{"compound": "U2Pt2Sn", "space_group": "P4/mbm", "method": "r2SCAN", "average DOS within approximately ±0.2 eV of the Fermi level [states/eV per atom]": 1.039, "spin polarization near the Fermi level [%]": 45.84, "maximum spin magnetic moment on a single atom [Bohr magnetons]": 2.151}
{"compound": "intermetallic PtAu8", "space_group": "I4/mmm, no. 139", "method": "optPBE-vdW", "mean atomic volume [A^3/atom]": 18.0}
{"compound": "alpha-CF4", "space_group": "C2/c", "system": "at 2 GPa", "method": "SevenNet-0+D3(BJ) (machine-learned potential)", "mean atomic volume [A^3/atom]": 11.6, "observed": "CF4 (C2/c) at ambient pressure: volume 13.32 Å³/atom (diffraction)"}
{"compound": "AlSb2GaN4", "space_group": "I-4, no. 82", "method": "PBEsol", "reflectance R at λ = 589 nm [%]": 34.54, "RI at 589 nm": 1.693, "extinction coefficient k at 589 nm": 1.759, "RI at 193 nm": 1.606, "extinction coefficient k at 193 nm": 1.905}
{"compound": "AgCu2MnSe4 (silver copper manganese selenide)", "space_group": "Ama2, no. 40", "method": "MACE-MPA-0 (machine-learned potential)", "formation energy per atom [eV atom⁻¹]": -0.22}
{"compound": "Cs2InH5 (cesium indium hydride)", "space_group": "P4/mmm, no. 123", "method": "SevenNet-l3i5 (machine-learned potential)", "bulk elastic modulus [GPa]": 15}
{"compound": "intermetallic Ba5Ga5Sn", "space_group": "P-6m2, no. 187", "system": "biaxially strained by +2.4% in the (0001) plane", "method": "LDA", "average DOS within approximately ±0.4 eV of the Fermi level [states/eV per atom]": 0.388}
{"compound": "Rb2AsSnH", "space_group": "P2_1/m, no. 11", "method": "HSE12", "theoretical minimum vertical band gap [eV]": 1.261}
{"compound": "intermetallic YScZnIn", "space_group": "P-43m, no. 215", "method": "PBEsol", "average DOS within approximately ±0.4 eV of the Fermi level [states/eV per atom]": 0.681, "G_VRH [GPa]": 39.52, "E_VRH [GPa]": 100.1, "max. Γ phonon freq. (computed cell) [cm^-1]": 240.1, "energy difference ΔE with respect to the F-43m ordered configuration [meV atom⁻¹]": -8.912, "Poisson's ratio (Voigt–Reuss–Hill average)": 0.266}
{"compound": "GaAl2Sb3 (gallium aluminum antimonide)", "space_group": "P3m1, no. 156", "system": "P3m1 ordering, 17% unlike pairs", "method": "LDA", "remark": "doubtful: it includes the strain energy of another functional's geometry", "energy difference ΔE with respect to the P63mc ordered configuration [meV atom⁻¹]": -0.957}
{"compound": "V3B4 (vanadium boride)", "space_group": "Immm, no. 71", "system": "at a pressure of 4 GPa", "method": "PBEsol", "average DOS within approximately ±0.2 eV of the Fermi level [states/eV per atom]": 0.397}
{"compound": "intermetallic Pt4NiCu5", "space_group": "C2/m, no. 12", "method": "EAM (force field)", "remark": "without LO-TO splitting", "highest phonon wavenumber at q = 0 (without LO–TO splitting) [cm^-1]": 254}